DFT results

ordered AlTe0.25S0.75 (#8) was studied in r2SCAN+D3(BJ)-ATM, where its mean electronic relative permittivity equals 5.551 and its long-wavelength refractive index (mean over directions) equals 2.356.
As2 Br3 Sb1 Sr6 (#12) was studied in r²SCAN, where its mean distance from Sb to its 6 nearest neighbours equals 3.215 Å and its mean distance from As to its 6 nearest neighbours equals 3.078 Å.
LaLuCo2Si2 (Imma) was studied in PBEsol+SOC, where its density of states within about 0.4 eV of the Fermi level equals 0.698 states/eV per atom.
RbKNaP (P63mc) was studied in HSE06 (remark: without LO-TO splitting), where its top optical phonon equals 181 cm-1.
Within HSE06, ordered Hf0.5Ti0.5O2 (#141) is found to have a calculated band gap of 5.11 eV. As measured, Hf0.5Ti0.5O2 (orthorhombic, Pbcn) has an optical gap of 3.42 eV (film, annealed, indirect allowed transition, XPS Hf:Ti 0.38:0.62, optical absorption).
4H-silicon carbide (+3% isotropic strain within the (10-10) plane) was studied in OFR2, where its volume equals 11.0 Å³/atom. Experimentally, unstrained SiC (R3m) has a volume of 10.33 Å³/atom (diffraction).
Within MACE-MPA-0 (machine-learned potential), Rh5 Sn1 (#155) is found to have a bulk modulus of 228 GPa.
Within PET-OMAD-S (machine-learned potential), C1 I2 N2 Sr2 (#12) is found to have an energy of formation of -1.34 eV/atom.
TaMoIr2 (Cmmm) was studied in MS-B86bl, where its volume equals 15.1 Å³/atom.
Within MACE-MPA-0+D3(BJ) (machine-learned potential), As2 La1 O8 Sb1 (#82) is found to have an energy of formation of -2.01 eV/atom.
Within LDA+SOC, Ca3 Mn2 O5 (#71) is found to have a calculated band gap of 0.00 eV.
Within MACE-MPA-0 (machine-learned potential), Cl1 Cs1 H1 O1 Rb1 (#1) (-0.75% isotropic strain within the (001) plane) is found to have a lowest optical phonon at the zone centre (negative if imaginary) of 39.24 cm⁻¹.